Computed values

Bi2Se (P-3m1)
functional: r2SCAN+rVV10
atomic volume: 31.8 Å^3/atom

Sc2Co3Ge5 (Cmc2_1)
functional: r2SCAN
atomic volume: 14.8 Å^3/atom

OsAl31 (Pm-3m)
functional: r2SCAN
atomic volume: 15.8 Å^3/atom

chalcopyrite silver indium sulfide
functional: r2SCAN
atomic volume: 24.6 Å^3/atom
lab value: volume = 24.16 Å³/atom (diffraction)